Q: What does PBE give for TiVO4 (I-4m2) (+1.2% uniaxial strain along [001])?
A: The unit-cell edge length a is 3.754 angstrom, the unit cell dimension c is 9.681 angstrom, the volumetric mass density is 3.964 g/cm³, the average nearest-neighbor distance is 1.925 angstrom, the min. O–1NN distance is 1.917 angstrom and the longest O–X distance (X = first-shell neighbor) is 2.030 angstrom.

Q: What does PBEsol give for marcasite-type ruthenium diantimonide?
A: The average volume per atom is 21.0 Å^3/atom.
In the lab, it shows a volume of 21.05 Å³/atom (diffraction).

Q: What does PBE give for trigonal titanium(IV) oxide (TiO$_2$) (#152)?
A: The E$_f$ is -2.99 eV atom⁻¹.
In the lab, TiO2 (phase not stated) shows a formation enthalpy of -3.264 eV/atom (298 K).

Task: estimate the PBE0@PBE result for trigonal GeSi$_3$O$_8$ (#149).
Answer: calculated band gap E$_g$ 7.42 eV

Q: What does PBEsol give for orthorhombic VW$_2$ (#69) ((001) plane strained biaxially by -1.6%)?
A: The longest W–X distance (X = first-shell neighbor) is 3.153 angstrom and the (001) out-of-plane strain is 1.530 %.

Task: estimate the PBE result for monoclinic Ni$_5$Au$_2$ (#12) ((001) plane strained biaxially by -1%).
Answer: longest Ni–X distance (X = first-shell neighbor) 2.740 angstrom and (001) out-of-plane strain 1.254 %

Q: What does PBE give for rhombohedral Al$_5$P$_3$Sb$_2$ (#160) (fixed Al$_5$P$_3$As$_2$ cell)?
A: The average nearest-neighbor distance is 2.382 angstrom and the average Sb-site bond length (4 nearest neighbors) is 2.533 angstrom.

Task: estimate the HSE06 result for a nanosheet of indium(II) sulfide (InS) (uniaxial strain of -1.6% in the sheet plane, transverse to the shortest primitive vector).
Answer: calculated band gap E$_g$ 2.68 eV

Q: What does SevenNet-0 (machine-learned potential) give for RuCo3Si8 (R-3m) (at 4 GPa)?
A: The average volume per atom is 13.1 Å^3/atom.

Q: What does optB88-vdW give for HfSnP2I2 (Pm) (-1% biaxial strain in the (100) plane)?
A: The average volume per atom is 30.4 Å^3/atom.

Task: estimate the PBE result for monoclinic NaMnF$_4$ (#14) (ferromagnetic).
Answer: E$_f$ -2.58 eV atom⁻¹

Task: estimate the GW (G0W0 from LDA) result for hexagonal bismuth tellurium chloride (BiTeCl) (#186).
Answer: calculated band gap E$_g$ 1.75 eV
When it is measured, the band gap is 0.77 eV (an absorption edge that doping may raise slightly, at 5 K, by infrared transmission, on thin flakes).

Q: What does PBE+D3(BJ) give for monoclinic W$_2$Mo$_2$S$_5$Te$_3$ (#8) (+1.5% biaxial strain in (010), no Poisson relaxation) (remark: doubtful)?
A: The conduction-band effective mass is 0.69 mₑ.

Task: estimate the HSE06@PBE result for GaAlN2 (P3m1) (-1.2% biaxial strain in the (0001) plane).
Answer: calculated min. direct gap 3.902 eV

Q: What does PBE give for Hg2AsBr (P3m1)?
A: The electronic density of states near the Fermi level (within about 0.2 eV) is 0.305 states/eV per atom and the average band velocity magnitude at E$_F$ is 6.251 10⁵ m/s.

Task: estimate the PBEsol result for trigonal niobium subnitride (Nb$_2$N) (#164).
Answer: electronic density of states near the Fermi level (within about 0.2 eV) 0.372 states/eV per atom and average band velocity magnitude at E$_F$ 6.303 10⁵ m/s

Task: estimate the r2SCAN result for trigonal CSi$_{11}$ (#156).
Answer: electronic density of states near the Fermi level (within about 0.4 eV) 0.055 states/eV per atom

Task: estimate the PBEsol result for Ba3Ru2S7 (C2/m) (at 1 GPa).
Answer: unit-cell edge length a 6.357 angstrom, cell length b 6.392 angstrom, unit cell dimension c 13.16 angstrom, volumetric mass density 5.340 g/cm³, average nearest-neighbor distance 2.520 angstrom and mean first-shell distance ⟨R⟩ for the Ba site 3.321 angstrom

Task: estimate the r2SCAN+D3(BJ) result for trigonal InGaPSb (#156) ((0001) plane strained biaxially by -1%).
Answer: calculated band gap E$_g$ 0.00 eV

Task: estimate the PBE result for hexagonal Ni$_2$HgSn (#187).
Answer: E$_f$ -0.03 eV atom⁻¹

Q: What does PET-MAD-S 1.6 (machine-learned potential) give for monoclinic ScRh$_6$C$_2$Se$_2$ (#6) ((010) plane strained biaxially by +1%)?
A: The average volume per atom is 14.6 Å^3/atom.

Q: What does r2SCAN give for Nb3CrN4 (Imm2) (-1.5% biaxial strain in the (010) plane, other dimensions held)?
A: The N(E$_F$) is 0.329 states/eV per atom, the strain energy is 11.61 meV per atom and the average in-plane normal stress (+ tensile, − compressive) is -12.56 GPa.

Q: What does PBEsol give for cristobalite-type AlPO4 (I-4) (on the lattice of AlAsO4)?
A: The average P-site bond length (4 nearest neighbors) is 1.533 angstrom.

Task: estimate the PBE+D3(BJ) result for zinc monoxide (ZnO).
Answer: K$_0$ 136 GPa
Experimentally, it has a bulk modulus of 143 GPa.